Calculated properties

r2SCAN gives the V_Y^{×} defect in YMg5 (space group R32) (24-atom host supercell, Mg-rich regime) a defect formation enthalpy ΔH_f of 0.95 eV. r2SCAN gives the Ta_Ag defect in delafossite AlAgO2 (space group R-3m) (1 of 7 replaced) a net spin magnetisation per cell of 2 μB. HSE06 gives the (110) surface of ZnBeS2 (space group I-42d) (5.4 Å thick) an ionization energy of 7.04 eV. PBEsol gives BiSrO3 (space group C2/m) a V/N of 15.5 Å^3/atom. In the lab, BiSrO3 (P21/c) shows a volume of 15.38 Å³/atom (diffraction). LDA predicts that the V_In^{×} defect (site 1 of 5) in Al3In5Sb8 (space group Cm) (48-site supercell) (remark: doubtful: the moment doesn't fit the electron count, so bands are partly filled on this k-mesh) has a net spin magnetisation per cell of 0.644 μB and a maximum local spin moment of 0.123 μB. HSE06 predicts that a neutral W-on-Mg antisite in Mg2WRh3 (space group P4/mmm) (24-atom cell) has an electronic density of states near the Fermi level (within about 0.4 eV) of 0.404 states/eV per atom. PBEsol+DMFT predicts that Ni3YSi2 (space group P6/mmm) has a largest screened d-shell local moment in the paramagnetic phase of 0.084 μB, a largest equal-time local magnetic moment of any d shell of 1.001 μB and a quasiparticle mass enhancement of 1.207. PBEsol+DMFT predicts that V3C (space group Pnma) has a largest screened d-shell local moment in the paramagnetic phase of 0.156 μB, a largest equal-time local magnetic moment of any d shell of 1.827 μB and a quasiparticle mass enhancement of 1.244. PBEsol predicts that the (100) surface of SnPb2S3 (space group Immm) (6.2 Å thick) has a calculated band gap of 0.00 eV. GW (G0W0 from r²SCAN) predicts that the V_Se^{×} defect (site 1 of 4) in In3Se2S (space group P3m1) (48-site supercell) has a calculated widest band gap in the vicinity of the Fermi level of 0.969 eV and a calculated highest occupied to lowest unoccupied eigenvalue gap of 0.969 eV. OFR2 gives the Ag_W defect (14-fold site) in beta-W (3.12% Ag doping) an electronic density of states near the Fermi level (within about 0.4 eV) of 0.466 states/eV per atom. HSE06 gives Nb3Ti3Ge2Si (space group P31m) an electronic density of states near the Fermi level (within about 0.4 eV) of 0.542 states/eV per atom.